## Mo4WAl (No. 12), -1% biaxial strain in the (001) plane
EAM (force field) results
volume: 15.8 Å³ per atom

## Hf2Ti2SnS10 (No. 12)
rev-vdW-DF2 results
hole mass (harmonic mean over directions): 0.673 m_e

## Pd4CoNiIn6 (No. 139)
SevenNet-0 (machine-learned potential) results
elastic constant C44: 25.54 GPa
Poisson's ratio (Hill average): 0.441
longitudinal speed of sound in a polycrystal: 3.803 km/s
transverse speed of sound in a polycrystal: 1.234 km/s
elastic Debye temperature: 162.4 K

## Cs2NaAsF6 (No. 225)
DFT-PBEsol results
bulk modulus: 38 GPa

## AgIn2LaBi2 (P-3m1)
DFT-r2SCAN results
energy of formation: -0.25 eV per atom

## NbCr2Se5S (No. 8), +1% uniaxial strain along [010]
PBEsol+DMFT results
theoretical band gap: 0.00 eV

## Cd3STe2 (No. 44)
Stillinger-Weber (force field) results
volume: 30.7 Å³ per atom

## HfNbGe2 (No. 187), at 5 GPa
WC results
reflectance at 589 nm: 44.16 %
refractive index at 589 nm: 3.413
extinction coefficient at 589 nm: 2.230
refractive index at 193 nm: 1.907
extinction coefficient at 193 nm: 1.927

## monoclinic benzene (C6H6) (P21/c), +3% biaxial strain in the (001) plane
DD-PBE0 results
theoretical smallest direct gap: 7.128 eV

## C20H16Br4FeS8Se8 (P-1), -1% uniaxial strain along [010]
rVV10 results
volume: 15.5 Å³ per atom

## Y2Fe2O5 (No. 84)
DFT-HSE06 results
net moment: 0.44 μB per atom

## V7Cr6 (No. 166), +3% biaxial strain in the (0001) plane
DFT-PBEsol results
energy relative to the unstrained cell: 20.95 meV/atom
mean in-plane stress, positive in tension: 9.179 GPa

## V4FeIr5 (No. 123)
MACE-MPA-0 (machine-learned potential) results
elastic constant C44: 119.0 GPa
Poisson's ratio (Hill average): 0.301
longitudinal speed of sound in a polycrystal: 5.291 km/s
transverse speed of sound in a polycrystal: 2.823 km/s
elastic Debye temperature: 391.4 K

## Ba4Au2BiP (No. 47)
WC results
remark: doubtful: the gap is so narrow that the bands may be crossed or inverted
theoretical smallest direct gap: 0.530 eV

## Pd5ZnAl2 (Cmmm)
DFT-r2SCAN results
density of states within about 0.2 eV of the Fermi level: 0.190 states/eV per atom

## CrIn12 (No. 204)
DFT-HSE06 results
remark: not the ground state
net moment: 0.33 μB per atom

## Rh2ZnPdBi8 (No. 65)
r2SCAN+D3(BJ)-ATM results
volume: 25.7 Å³ per atom

## C2H7N3O2 (P-1), +2.4% biaxial strain in the (010) plane
rVV10 results
remark: doubtful: two programs disagree under rVV10
hole mass (harmonic mean over directions): 4.007 m_e

## IrPt2CoAl4 (Cmmm)
DFT-r2SCAN results
lattice constant a: 6.725 Å
lattice constant b: 8.014 Å
lattice constant c: 3.989 Å
density: 11.57 g/cm³
mean distance to the nearest neighbour: 2.581 Å

## BaTiAs2O8 (No. 147), +4.5% biaxial strain in the (0001) plane
r2SCAN+rVV10 results
theoretical smallest direct gap: 3.061 eV

## CdRuNi2C (No. 123), +1.5% uniaxial strain along [100]
DFT-r2SCAN results
lattice constant c: 3.962 Å
density: 9.426 g/cm³
mean distance to the nearest neighbour: 2.116 Å
shortest distance from Cd to its first shell of neighbours: 2.761 Å
longest distance from Cd to its first shell of neighbours: 2.796 Å
mean transverse strain: -0.422 %

## ZnS (No. 186), at 5 GPa
DFT-PBEsol results
volume: 18.2 Å³ per atom
measured: ZnS (16-layer polytype, P63mc) at ambient pressure: volume 19.78 Å³/atom (diffraction)

## Fe10CoPd (No. 12), -1% uniaxial strain along [010]
DFT-r2SCAN results
longest distance from Fe to its first shell of neighbours: 2.946 Å
mean transverse strain: 0.389 %

## WCo7 (Fm-3m), +2% biaxial strain in the (001) plane
DFT-PBEsol results
volume: 11.0 Å³ per atom

## NbNi2Al5 (No. 139)
DFT-r2SCAN results
energy of formation: -0.56 eV per atom

## SrCF (No. 12)
DFT-HSE06 results
bulk modulus: 55 GPa

## LaMnRuP2 (No. 22)
SOGGA results
density of states within about 0.4 eV of the Fermi level: 0.603 states/eV per atom

## thortveitite-type Sc2Si2O7
DFT-HSE06 results
lattice constant a: 6.503 Å
lattice constant b: 8.527 Å
lattice constant c: 4.692 Å
density: 3.378 g/cm³
mean distance to the nearest neighbour: 1.708 Å
β of the conventional cell: 102.8 °
measured: a = 6.505, b = 8.501, c = 4.68 Å (295 K, powder X-ray diffraction, on the paper's own axes), density 3.39 g/cm³

## MgIr2Ga2 (P4/mbm)
WC results
density of states within about 0.2 eV of the Fermi level: 0.251 states/eV per atom

## BaAg2 (No. 191)
DFT-r2SCAN results
volume: 29.7 Å³ per atom
measured: BaAg2 (Imma): volume 27.99 Å³/atom (293 K, diffraction)

## SiGe4 (R-3m), at 3 GPa
evGW0@r2SCAN results
theoretical smallest direct gap: 1.215 eV
measured: Si0.2Ge0.8 (hexagonal (lonsdaleite, 2H) random alloy, P63/mmc): band gap 0.57 eV (nanostructure, 4 K, photoluminescence)

## Ba2MnNbO6 (No. 225), spins alternating (111) planes
r2SCAN+rVV10 results
net moment: 0.00 μB per atom